{"compound": "strontium hafnium oxide", "space_group": "No. 167", "experiment": "SrHfO3 (monoclinic): formation enthalpy = -1827 kJ/mol", "method": "r²SCAN", "formation energy [eV per atom]": -3.65}
{"compound": "Cd2SrS3", "space_group": "No. 71", "method": "SOGGA11", "volume [Å³ per atom]": 22.8}
{"compound": "In5NP4", "space_group": "No. 160", "system": "uniaxially strained by +3% along [0001]", "method": "PBEsol", "energy relative to the unstrained cell [meV/atom]": 7.430, "uniaxial stress, positive in tension [GPa]": 3.468}
{"compound": "orthorhombic lanthanum yttriate", "system": "under 3 GPa pressure", "method": "PBEsol", "lowest optical phonon at the zone centre (negative if imaginary) [cm⁻¹]": 65.25, "mean electronic relative permittivity": 4.672, "long-wavelength refractive index (mean over directions)": 2.162}
{"compound": "Nb4N2PAs", "space_group": "No. 187", "method": "MACE-MPA-0 (machine-learned potential)", "formation energy [eV per atom]": -0.90}
{"compound": "Mg2AsN3", "space_group": "Cmc21", "method": "M08-SO", "computed smallest direct gap [eV]": 6.579}
{"compound": "Co2NbSi2", "space_group": "No. 69", "method": "BLYP", "computed band gap [eV]": 0.00}
{"compound": "SrRhSi", "space_group": "P4/nmm", "method": "r²SCAN", "density of states within about 0.2 eV of the Fermi level [states/eV per atom]": 0.474, "shear modulus (Hill average) [GPa]": 32.05, "Young's modulus (Hill average) [GPa]": 76.17, "elastic constant C11 [GPa]": 136.8, "elastic constant C12 [GPa]": 47.34, "elastic constant C13 [GPa]": 17.65}
{"compound": "Zn4AsPN6", "space_group": "No. 8", "method": "PBEsol+D3(BJ)", "volume [Å³ per atom]": 10.8}
{"compound": "K2Li2SnSe4", "space_group": "C2/m", "method": "SOGGA", "remark": "doubtful", "hole mass (harmonic mean over directions) [m_e]": 0.530}
{"compound": "LaRuCoB2", "space_group": "I-4m2", "method": "r²SCAN", "volume [Å³ per atom]": 14.6}
{"compound": "Cs2OsO2Br4", "space_group": "C2/m", "method": "r²SCAN", "formation energy [eV per atom]": -1.39}
{"compound": "Pd3CuZn2", "space_group": "No. 123", "method": "PBEsol", "formation energy [eV per atom]": -0.45}
{"compound": "Hf2Pd3Ag", "space_group": "P4mm", "system": "+0.5% uniaxial strain along [001]", "method": "PBEsol", "remark": "without LO-TO splitting", "highest zone-center phonon frequency [cm⁻¹]": 186}
{"compound": "MoZn4", "space_group": "Im-3m", "method": "optB86b-vdW+SOC", "density of states within about 0.2 eV of the Fermi level [states/eV per atom]": 0.681, "largest spin moment on one atom [μB]": 1.225, "largest orbital moment on one atom, in size [μB]": 0.011}
{"compound": "Be2Si2PAs3", "space_group": "No. 5", "method": "PBEsol", "transverse speed of sound in a polycrystal [km/s]": 4.032, "elastic Debye temperature [K]": 505.1}
{"compound": "CaZnHgF6", "space_group": "No. 44", "method": "HSE06", "mean electron effective mass [electron masses]": 0.51}
{"compound": "Cs2TiBr5I", "space_group": "No. 107", "method": "PBEsol", "bulk modulus [GPa]": 11}
{"compound": "WN", "space_group": "P63mc", "experiment": "WN (P-6m2): volume = 10.23 Å³/atom (diffraction)", "method": "HSE06", "volume [Å³ per atom]": 10.0}
{"compound": "chromium monoboride", "space_group": "No. 63", "system": "+0.75% [001]/[010] shear strain", "method": "HSE06", "remark": "without LO-TO splitting", "highest zone-center phonon frequency [cm⁻¹]": 845}
{"compound": "tellurium", "space_group": "No. 152", "system": "+1.5% [0001]/[1-100] shear strain", "method": "HSE06", "lowest optical phonon at the zone centre (negative if imaginary) [cm⁻¹]": 82.82}
{"compound": "Au2Al2SeS3", "space_group": "No. 6", "method": "DD-RSH-CAM", "computed band gap [eV]": 3.10}
{"compound": "Mg5STe4", "space_group": "No. 160", "method": "r²SCAN", "remark": "without LO-TO splitting", "highest zone-center phonon frequency [cm⁻¹]": 367}
{"compound": "Ti2W3", "space_group": "No. 166", "system": "ε_biax = +3% in the (0001) plane, all other strains zero", "method": "EAM (force field)", "remark": "without LO-TO splitting", "highest zone-center phonon frequency [cm⁻¹]": 269}